{"compound": "monoclinic Ga2O3", "space_group": "C2/m", "system": "β-Ga2O3-type structure, b < c < a, β = 104°, equibiaxial tensile strain in the (001) plane, relaxed along the plane normal", "method": "DFT-r2SCAN", "lowest vibrational frequency of a small supercell biaxially strained by 4% (rigid translations removed, imaginary shown as negative) [THz]": 3.29}
{"compound": "Si-doped polar orthorhombic ZrO2 (Pca2₁) with Si on 6.25% of cation sites", "system": "zero external stress, single Zr30Si2O64 SQS cell, concerted ferroelectric switching by O migration across the cation layers via Pbcm", "method": "DFT-r2SCAN", "remark": "not checked against measurements", "energy barrier to polarisation reversal, ΔE_b [meV per formula unit]": 180.4, "reaction energy of polarization switching, E_final − E_initial, without dopant rearrangement [meV per formula unit]": 0.0, "c-axis spontaneous polarization, half the polarization change on switching [μC/cm²]": 81.3}
{"compound": "Pb-doped monoclinic Hf0.5Zr0.5O2 (P21/c) with Pb on 6.25% of cation sites and charge-compensating vacancies on 3.12% of O sites", "system": "unstressed, disorder represented by a single Hf15Zr15Pb2O62 quasirandom cell", "method": "DFT-PBEsol", "ε_r^S (static, mean)": 20.8, "smallest principal value of ε_r^S (static)": 17.4, "intermediate principal static κ at fixed strain": 22.1, "largest principal static ε_r at constant strain": 22.9}
{"compound": "isolated neutral Zn–I diatomic system", "system": "unrestricted formalism, lowest electronic state obtained", "method": "scalar-relativistic r2SCAN", "⟨S²⟩ at 0.3 Å": 0.75, "⟨S²⟩ at 0.35 Å": 0.75, "⟨S²⟩ at 0.4 Å": 0.75, "⟨S²⟩ at 0.45 Å": 3.76, "⟨S²⟩ at 0.5 Å": 3.75, "⟨S²⟩ at 0.6 Å": 0.75}
{"compound": "N on O's site in amorphous InGaZnO4", "system": "at an O site originally bonded to Ga at 1.85 Å, Zn at 2.05 Å, In at 2.16 Å, In at 2.55 Å", "method": "DFT-HSE06", "remark": "a learned potential made the glass; not checked against measurements, and a related check on crystals missed; a single hole may be bound too weakly; one site in one model", "effective correlation energy U [eV]": 0.03}
{"compound": "cubic La3Al", "space_group": "Pm-3m", "measured": "a = 5.049 Å (single crystal, 40 K, single-crystal X-ray diffraction)", "method": "DFT-r2SCAN", "remark": "the lattice has imaginary phonons at 295 K in one or more functionals", "lattice parameter a [Å]": 4.988}
{"compound": "B at a (10-11)[1-210] STGB in hcp Ru", "system": "solute in interstitial positions, 2.53 per nm² of boundary area", "method": "LAK + Landauer transport", "remark": "the same calculation in r2SCAN missed its lab check on pure metals' clean boundaries; may not be converged", "RA_doped − RA_clean [fΩ m²]": 0.172, "area-normalized resistance [fΩ m²]": 0.460, "mean electron reflection probability [%]": 42.8, "Landauer conductance per unit cross-sectional area [×10¹⁵ S/m²]": 0.9312}
{"compound": "MgAl2O4 spinel", "space_group": "Fd-3m", "system": "Hf on Mg's site, with the pure elements as reservoirs", "method": "rev-vdW-DF2 with HSE06 band edges", "remark": "not checked against measurements", "ΔH_f (E_F = E_VBM + E_g/2) [eV]": 0.28, "defect charge state q (E_F at midgap) [e]": 2}